Calculated properties

G0W0 with spin-orbit coupling run on Rb2W3O9(SeO3) [P63] finished: calculated band gap = 4.58 eV
r²SCAN run on Hf1 N2 Sc1 [P4/mmm] finished: calculated density = 9.16 g/cm3, formation energy with respect to competing phases = -7 meV atom⁻¹, E_coh = 7.13 eV per atom, N(EF) = 0.21 per eV per atom
r2SCAN+U run on Co1 Cr4 Mn1 O8 [F-43m] finished: highest magnetic moment on any atom = 4.00 μB, magnetization = 0.31 T, E(lowest non-FM order) − E(FM) = -38 meV per magnetic atom
GGA-PBEsol run on Ca1 Nb1 Pd6 [Fm-3m] finished: net magnetic moment μ = 0.00 μ_B/atom
r2SCAN+rVV10 run on Ga2 Sb4 Te5 Zn6 [P2_1] finished: calculated density = 5.57 g/cm3, formation energy with respect to competing phases = 44 meV atom⁻¹, E_coh = 2.67 eV per atom
r²SCAN run on C4 Sc3 (110) surface [P4/mcc] finished: E_vac − EF = 3.16 eV
r²SCAN run on silver gallium telluride (AgGaTe2) [I-42d], temperature: 300 finished: LTC in the direction of easiest heat flow at 300 K from the phonon Boltzmann equation at the r2SCAN level = 1.72 W/m·K, direction-averaged phonon thermal conductivity of the isotopically pure crystal at 300 K from the Boltzmann transport equation with r2SCAN = 1.73 W/m·K, Γ_4ph/Γ_total of heat-carrying phonons at 300 K (r2SCAN, BTE) = 23.8 %, Λ at κ_cum/κL = 0.5 (r2SCAN phonon BTE, 300 K) = 69.8 nm, phononic thermal conductivity κph parallel to the crystallographic a axis at 300 K from the BTE at the r2SCAN level = 1.72 W/m·K, lattice contribution to the thermal conductivity along b at 300 K (Boltzmann transport, r2SCAN meta-GGA) = 1.72 W/m·K; vs observed: thermal conductivity 1 W/(m K) (chalcopyrite, 300 K)
r²SCAN run on lanthanum(III) tungstate (La2W3O12) [C2/c] finished: compression modulus = 63 GPa; vs observed: bulk modulus 63.4 GPa (powder, diamond-anvil-cell XRD to 6 GPa)
r²SCAN run on O4 Sr2 Zr1 [Pbca] finished: high-frequency dielectric constant = 3.84, lowest optical phonon frequency ω_opt(Γ) = 65 cm-1, highest zone-centre phonon wavenumber with the longitudinal-optical (LO) correction = 781 cm-1, average frequency of the IR-active modes = 140 cm-1
r2SCAN, from the Fermi surface run on In3 Li2 Sn3 [P-3m1] finished: mean plasma frequency = 2.97 eV
Boltzmann equation in r2SCAN+U run on HfVO4 [Pca21], temperature: 300 finished: mean relative phonon linewidth at 300 K (r2SCAN+U) = 2.2 %, wave-like tunneling fraction of the lattice thermal conductivity at 300 K from the Boltzmann transport equation with r2SCAN+U = 19.00 %
r2SCAN+rVV10 run on K1 Rb2 Te3 [Pbam] finished: compression modulus = 17 GPa